Calculations on orthorhombic AgCdY10 in Cmmm, no. 65 with LDA (remark: doubtful: it includes the strain energy of another functional's geometry) yield an energy relative to the I4/mmm order of -1.288 meV/atom.
Calculations on monoclinic GePtV in P21/m, no. 11 with SevenNet-l3i5 (machine-learned potential) (remark: doubtful: it relaxed to a cell whose proportions differ from the given one's by over 8%) yield a lowest optical phonon at the zone centre (negative if imaginary) of 66.60 cm⁻¹.
With MS0, we obtain for trigonal Pt4S7Se3Ta in P3m1, no. 156 (remark: doubtful: it includes the strain energy of another functional's geometry) a formation energy of -0.46 eV/atom.
With r²SCAN, we obtain for orthorhombic ordered Zr1.5Ti0.5TaGe2 in Amm2, no. 38 a formation energy of -0.74 eV/atom.
Calculations on MnFeSi2 in P4/mmm with PBEsol yield a density of states within about 0.2 eV of the Fermi level of 0.777 states/eV per atom, a mean Fermi velocity of 3.268 10⁵ m/s, a shear modulus (Hill average) of 123.6 GPa, a Young's modulus (Hill average) of 319.1 GPa, an elastic constant C11 of 416.2 GPa and an elastic constant C12 of 169.7 GPa.
With B3LYP, we obtain for orthorhombic BiGa3N4 in Pmm2, no. 25 (remark: doubtful) a computed smallest direct gap of 1.198 eV.
With GFN1-xTB (tight binding), we obtain for tetragonal Pt8Zr in I4/mmm, no. 139 a volume of 18.0 Å³/atom.
With BEEF-vdW, we obtain for Cd3Zn2S2Te3 in Imm2 a computed band gap of 0.53 eV.
With PET-MAD-S 1.6 (machine-learned potential), we obtain for tetragonal AgBr3Rb in I4/m, no. 87 (+1% [100] uniaxial strain) (remark: doubtful) a volume of 31.2 Å³/atom.
With HSE06, we obtain for trigonal HgSe2Te4Zn5 in P3m1, no. 156 a computed band gap of 0.76 eV.
With HSE06, we obtain for hexagonal ScPO4 (scandium orthophosphate) in P6222, no. 180 a computed band gap of 6.87 eV. Experimentally, ScPO4 (I41/amd) has a band gap of 7.2 eV.
Calculations on hexagonal GeMn2Ni3 in P63/mmc, no. 194 with PET-OMat-S (machine-learned potential) (remark: without LO-TO splitting) yield a highest zone-center phonon of 392 cm-1.
Calculations on MgNb2O5 in Cmcm with HSE06 yield a volume of 12.3 Å³/atom.
Calculations on tetragonal Ba2BiI in P4/mmm, no. 123 with TM yield a volume of 44.1 Å³/atom.
Calculations on tetragonal CoCuO4 in I41md, no. 109 with PBEsol (remark: doubtful: the cell is unstable against strain in DFT) yield an elastic constant C11 of 378.5 GPa, an elastic constant C12 of 41.92 GPa, an elastic constant C13 of 162.7 GPa, an elastic constant C33 of 404.8 GPa and an elastic constant C44 of 88.19 GPa.
With PBEsol, we obtain for orthorhombic GeTaV in Imma, no. 74 a volume of 14.7 Å³/atom.